| compound | space group | case | method | remark | result | lab value |
|---|---|---|---|---|---|---|
| Ca1 Sr1 Te4 | #125 | - | PBEsol | - | bulk modulus B 39 GPa | - |
| Ir1 Pd2 | #139 | - | PBEsol | - | bulk modulus B 255 GPa | - |
| ZnO | P3m1 | -2.4% uniaxial strain along [11-20] | PBEsol | - | mean atomic volume 12 A^3/atom | unstrained ZnO (P63mc): volume = 11.90 Å³/atom (293 K, diffraction) |
| S4 Se4 Sn1 Zr3 | #156 | - | GFN1-xTB (tight binding) | doubtful: it relaxed to a cell whose proportions differ from the given one's by over 8%; without LO-TO splitting | highest Γ-point phonon frequency 317 cm^-1 | - |
| P1 Se2 | #5 | - | rMS-RPBEl | - | calculated direct band gap 1.865 eV | - |
| Fe1 Ni4 Pd4 | #139 | +3% (110) biaxial strain, out-of-plane dimension fixed | PET-OMat-S (machine-learned potential) | - | energy difference ΔE with respect to the unstrained lattice 24.07 meV/atom; mean in-plane stress σ∥ (positive = tensile) 9.299 GPa | - |
| As4 Ga2 Mg1 Sr2 | #12 | +4.5% shear, axes [100] and [010] | PBEsol | - | density of states within about 0.2 eV of the Fermi energy 0.194 states/eV per atom; energy difference ΔE with respect to the unstrained lattice 4.069 meV/atom; τ_shear 1.237 GPa | - |
| Al6 B1 In1 N8 | #156 | - | PET-OMat-S (machine-learned potential) | without LO-TO splitting | highest Γ-point phonon frequency 1115 cm^-1 | - |
| Ge1 Hf1 Ir1 Mn1 | #216 | - | MS2 | - | mean atomic volume 14 A^3/atom | - |
| C1 In2 S1 | #122 | - | LDA | - | calculated VBM–CBM gap 0.8 eV | - |
| Ni1 Pd2 Sn1 | #129 | - | PBEsol | - | density of states within about 0.2 eV of the Fermi energy 0.424 states/eV per atom; GH 52.19 GPa; VRH Young's modulus 142.9 GPa; second-order elastic constant C11 236.4 GPa; second-order elastic constant C12 148.1 GPa; second-order elastic constant C13 164.3 GPa | - |
| Ru4Cu | Immm | - | PBEsol | - | density of states within about 0.2 eV of the Fermi energy 1.019 states/eV per atom | - |
| As1 K3 S4 | #121 | - | TASK | - | electron band mass 2.82 m₀ | - |
| Ag1 Mn1 O5 P1 | #2 | - | PBEsol | - | formation energy per atom -1.6 eV per atom | - |
| Ag2 Al1 Cu1 | #123 | - | r2SCAN | - | mean atomic volume 15 A^3/atom | - |
| Cu1 Ti1 W2 | #99 | - | LDA | - | mean atomic volume 14 A^3/atom | - |
| Mn1 Ru3 W2 | #123 | - | mBEEF | not the ground state | density of states within about 0.2 eV of the Fermi energy 0.848 states/eV per atom; DOS spin polarization near EF 18.44 % | - |
| thoreaulite (Ta2SnO6) | - | +2% [010] uniaxial strain, lateral dimensions fixed | PBEsol | - | energy difference ΔE with respect to the unstrained lattice 3.221 meV/atom; uniaxial normal stress (compression negative) 3.967 GPa | - |
| Ge5 Pb3 | #160 | - | MACE-MPA-0 (machine-learned potential) | - | bulk modulus B 39 GPa | - |
| Fe3 Ga1 Zn2 | #123 | - | MACE-MPA-0 (machine-learned potential) | without LO-TO splitting | highest Γ-point phonon frequency 232 cm^-1 | - |
| Pd1 Si1 | #221 | - | HSE06 | - | bulk modulus B 166 GPa | - |
| AgBi2 | P-3m1 | - | vdW-DF2 | without LO-TO splitting | highest Γ-point phonon frequency 87 cm^-1 | - |
| Al4 As5 Bi1 In2 | #156 | biaxially strained by -1.5% in the (0001) plane | OFR2 | - | energy difference ΔE with respect to the unstrained lattice 5.629 meV/atom; mean in-plane stress σ∥ (positive = tensile) -2.145 GPa | - |
| Ga1 N6 Sc4 Y1 | #156 | - | PBEsol | - | calculated direct band gap 1.046 eV | - |
| Cl6 Cs1 I1 | #148 | - | mBJ | - | harmonic average of the effective mass of holes over crystal directions 2.788 m₀; median photon energy hν for optical transitions 5.308 eV | - |
| Eu1 Ni1 Sn3 | #107 | +1.6% (001) biaxial strain, out-of-plane dimension fixed | PET-OMat-S (machine-learned potential) | - | energy difference ΔE with respect to the unstrained lattice 5.057 meV/atom; mean in-plane stress σ∥ (positive = tensile) 2.025 GPa | - |
| Co1 Os3 V4 | #123 | - | optPBE-vdW | - | density of states within about 0.2 eV of the Fermi energy 1.197 states/eV per atom; DOS spin polarization near EF -5.05 %; maximum local spin moment 0.928 Bohr magnetons | - |
| VZnGa2 | I-4m2 | - | LDA | - | mean atomic volume 14 A^3/atom | - |
| Mo2 Pt1 Se4 Te2 | #187 | - | SCAN+rVV10 | - | density of states within about 0.2 eV of the Fermi energy 0.236 states/eV per atom | - |
| CeSi | Pnma | -1.6% uniaxial strain along [010] | PBEsol | - | density of states within about 0.2 eV of the Fermi energy 3.084 states/eV per atom; DOS spin polarization near EF 42.07 %; maximum local spin moment 0.394 Bohr magnetons; energy difference ΔE with respect to the unstrained lattice 1.524 meV/atom; uniaxial normal stress (compression negative) -1.507 GPa | - |
| HfAl4C5 | R-3m | - | PBEsol | - | mean atomic volume 10 A^3/atom | - |
| beta-GaSe | #194 | under uniaxial strain of -1% in the [0001] direction | HSE06+D3 | - | a-axis length 3.762 Å; c lattice constant 16.22 Å; theoretical density 4.967 g/cm3; mean nearest-neighbour (NN) spacing 2.452 Å; shortest Ga–X distance (X in the first shell) 2.446 Å; d_max from Ga to its first coordination shell 2.457 Å | unstrained GaSe (hexagonal, P63/mmc): density = 5.03 g/cm³; unstrained GaSe (β (GaS type), P63/mmc): a = 3.759 Å (β assignment uncertain) |